LaWN3 [R3c] by an optimally tuned hybrid with spin-orbit coupling → calculated E_g 1.69 eV; vs lab value: band gap 1.2 eV (powder)
SrSiTeO6 [P312] by HSE06 → calculated E_g 5.57 eV
MgPd3O4 [Pm-3n] by r²SCAN → calculated E_g 0.00 eV
α-SrSiO3 by r2SCANh → calculated E_g 6.21 eV
Ba9Ca17PdO27 [Cm], non-spin-polarized by r2SCAN0 → calculated E_g 3.98 eV
Li2SnTeO6 [Pnn2] by G0W0 with spin-orbit coupling → calculated E_g 5.09 eV; vs lab value: band gap 4.0 eV
NaV3O7 [C2] by HSE06 → calculated E_g 2.04 eV
YSc15In16S48 [P1] by HSE06+D3 → calculated E_g 2.62 eV
SmAgZnP2 [P3m1] by HSE06 (remark: 4f levels left out) → calculated E_g 0.80 eV
Ca2FeTaO6 [P2_1/c] by r2SCAN+U → calculated E_g 2.71 eV
Ba8PbW16O51(TeO3)7 [Cm] by HSE06 → calculated E_g 2.86 eV
CaAsS3 [P2_1/c] by an optimally tuned hybrid with spin-orbit coupling → calculated E_g 3.63 eV
double perovskite Ba2InTaO6 by HSE06 → calculated E_g 5.91 eV
Tl24HgZn7Cl40 [I-4m2] by HSEsol → calculated E_g 3.33 eV
C6H5N3 [P2_1/m] by HSE06 → calculated E_g 3.74 eV
half-Heusler TiPdSn by G0W0 with spin-orbit coupling → calculated E_g 0.51 eV